{"compound": "tetragonal Cl2Ni2O5Sr3", "space_group": "#139", "method": "r²SCAN", "shear modulus [GPa]": 38, "Young's modulus [GPa]": 94}
{"compound": "orthorhombic Ca5Sb3", "method": "r²SCAN+rVV10", "shear modulus [GPa]": 28, "Young's modulus [GPa]": 67}
{"compound": "CsMg4Bi3", "space_group": "P4/mmm", "method": "r²SCAN+rVV10", "shear modulus [GPa]": 16, "Young's modulus [GPa]": 40}
{"compound": "orthorhombic CClN2Sc", "space_group": "#51", "method": "r²SCAN", "shear modulus [GPa]": 26, "Young's modulus [GPa]": 62}
{"compound": "cubic iron ditelluride", "space_group": "#205", "method": "r²SCAN", "shear modulus [GPa]": 37, "Young's modulus [GPa]": 82}
{"compound": "CsP2ON3", "space_group": "Imma", "method": "r²SCAN+rVV10", "shear modulus [GPa]": 75}
{"compound": "cubic F6IrK2Li", "space_group": "#225", "method": "r²SCAN", "shear modulus [GPa]": 25, "Young's modulus [GPa]": 65}
{"compound": "vaterite-type dysprosium orthoborate", "space_group": "#15", "method": "r²SCAN+rVV10", "shear modulus [GPa]": 107, "Young's modulus [GPa]": 270}
{"compound": "tetragonal Cr3N2", "space_group": "#139", "system": "non-spin-polarized", "method": "PBE", "shear modulus [GPa]": 156, "Young's modulus [GPa]": 397}
{"compound": "LiScZn2Sn2", "space_group": "P3m1", "system": "no spin", "method": "r²SCAN", "shear modulus [GPa]": 42, "Young's modulus [GPa]": 103}
{"compound": "Cu2GaSe2I", "space_group": "Cmc21", "method": "r²SCAN+rVV10", "shear modulus [GPa]": 24.7, "Young's modulus [GPa]": 65.5}
{"compound": "hexagonal LaPdZn", "space_group": "#189", "method": "r²SCAN", "shear modulus [GPa]": 25, "Young's modulus [GPa]": 68}
{"compound": "orthorhombic lanthanum tritelluride", "space_group": "#63", "method": "r²SCAN+rVV10", "shear modulus [GPa]": 24, "Young's modulus [GPa]": 60}
{"compound": "rhombohedral B2CCe", "space_group": "#166", "method": "PBE", "shear modulus [GPa]": 116.2, "Young's modulus [GPa]": 281}
{"compound": "CrTaO2(OH)4", "space_group": "P1", "method": "r²SCAN", "shear modulus [GPa]": 61.1, "Young's modulus [GPa]": 137}
{"compound": "tetragonal BaCs2O7Ta2", "space_group": "#139", "method": "r²SCAN", "shear modulus [GPa]": 47.8, "Young's modulus [GPa]": 117}
{"compound": "orthorhombic Au3Tm", "space_group": "#59", "method": "PBE", "shear modulus [GPa]": 31.5, "Young's modulus [GPa]": 86}
{"compound": "hexagonal O9Ti7Zr2", "space_group": "#189", "method": "PBE", "shear modulus [GPa]": 126, "Young's modulus [GPa]": 315}
{"compound": "cubic dilithium sulfide", "method": "PBE", "shear modulus [GPa]": 33, "Young's modulus [GPa]": 78}
{"compound": "hexagonal BSi3Zr5", "space_group": "#193", "method": "PBE", "shear modulus [GPa]": 94, "Young's modulus [GPa]": 230}
{"compound": "monoclinic B2BeO4", "space_group": "#9", "system": "non-spin-polarized", "method": "r²SCAN", "shear modulus [GPa]": 170, "Young's modulus [GPa]": 412}
{"compound": "FeGa2O4", "space_group": "Imma", "method": "r²SCAN+rVV10", "shear modulus [GPa]": 73, "Young's modulus [GPa]": 195}
{"compound": "Li2ZrTiO4", "space_group": "I-4m2", "method": "r²SCAN", "shear modulus [GPa]": 109, "Young's modulus [GPa]": 266}
{"compound": "SrGeP2", "space_group": "I-42d", "method": "r²SCAN+rVV10", "shear modulus [GPa]": 19, "Young's modulus [GPa]": 51}
{"compound": "trigonal AgCl6PbU", "space_group": "#147", "method": "r²SCAN+rVV10", "shear modulus [GPa]": 18, "Young's modulus [GPa]": 47}
{"compound": "CPV2 MAX phase", "method": "r²SCAN", "shear modulus [GPa]": 164, "Young's modulus [GPa]": 400}
{"compound": "orthorhombic CuKNpS3", "space_group": "#63", "method": "r²SCAN", "shear modulus [GPa]": 21, "Young's modulus [GPa]": 52}
{"compound": "cubic mercury(II) telluride", "space_group": "#223", "method": "r²SCAN+rVV10", "shear modulus [GPa]": 4, "Young's modulus [GPa]": 12, "experiment": "HgTe (F-43m): shear modulus = 14.7 GPa, Young's modulus = 39.4 GPa (290 K, Hill average from single-crystal stiffnesses)"}
{"compound": "orthorhombic Ag2BaTe2", "space_group": "#62", "method": "r²SCAN+rVV10", "shear modulus [GPa]": 13, "Young's modulus [GPa]": 35}
{"compound": "AlTiTaO6", "space_group": "P2", "method": "r²SCAN", "shear modulus [GPa]": 124, "Young's modulus [GPa]": 317}
{"compound": "monoclinic Ge2H6KNa", "space_group": "#8", "method": "r²SCAN", "shear modulus [GPa]": 6, "Young's modulus [GPa]": 16}
{"compound": "hexagonal AsBaPt", "space_group": "#194", "method": "r²SCAN", "shear modulus [GPa]": 30, "Young's modulus [GPa]": 80}